DFT results

| Crystal | Symmetry | Case | Theory | Remark | Result | measured |
|---|---|---|---|---|---|---|
| ScGaO3 (scandium gallium oxide) | C2/m | - | MACE-MPA-0 (machine-learned potential) | - | isotropic shear modulus μ (Hill approximation) 68.00 GPa; Hill-averaged Young's modulus 177.0 GPa; isotropic Poisson ratio (VRH) 0.301; speed of sound (longitudinal, polycrystalline) 7.329 km s⁻¹; transverse sound velocity vt of the polycrystalline aggregate 3.908 km s⁻¹; θD^el 565.6 K | - |
| ordered In0.25Ga0.75N | Amm2 | - | PBE | - | atomic volume 12.8 A^3/atom | - |
| gamma-silver sulfide iodide | - | - | vdW-DF-cx | - | lowest Γ-point phonon frequency excluding acoustic modes (imaginary reported as negative) 49.01 1/cm | - |
| GeTeO4 | Cmmm | at 15 GPa | PBE+SOC | doubtful: the gap is so narrow that the bands may be inverted | CBM effective mass 0.78 m0 | - |
| GeSi3 | P21/m | - | PBE | - | atomic volume 21.1 A^3/atom | - |
| TaVP2 | Imm2 | - | PBEsol | - | ΔEf -0.95 eV atom⁻¹ | - |
| ordered Mg0.25Zn0.75O | R3m | ε_[1-100] = -3%, uniaxial | mBJ | - | theoretical Eg (direct) 2.826 eV | Mg0.25Zn0.75O (alloy, wurtzite, P63mc): band gap = 3.8 eV (film, 300 K, optical absorption) |
| ordered Hf0.5Zr0.5TaO4 | P-4m2 | using the HfZrTi2O8 cell parameters | PBE | - | average nearest-neighbour interatomic distance 2.039 Å; ⟨dNN⟩ (Ta site, 4-fold coordination) 2.024 Å | - |
| Mg2SnS3 (magnesium tin sulfide) | Immm | - | PBEsol | - | atomic volume 19.8 A^3/atom | - |
| calcium fluoride (CaF2) | Fm-3m | - | PET-OMAD-S (machine-learned potential) | - | atomic volume 13.3 A^3/atom | volume = 13.58 Å³/atom (diffraction) |
| ordered In0.375Al0.625N | P3m1 | shear strain of +1.5% between the [1-100] and [0001] directions | PBEsol | - | average nearest-neighbour interatomic distance 1.940 Å; minimum distance from Al to its nearest neighbors 1.872 Å; d_max from Al to its first coordination shell 1.966 Å | - |
| lutetium (Lu) | P6_3/mmc | +1% isotropic strain within the (0001) plane | PBEsol | - | DOS near EF (about ±0.2 eV) 1.580 states/eV per atom; average Fermi velocity 3.341 10⁵ m/s; strain energy 1.670 meV per atom; mean biaxial stress (tension positive) 1.157 GPa | - |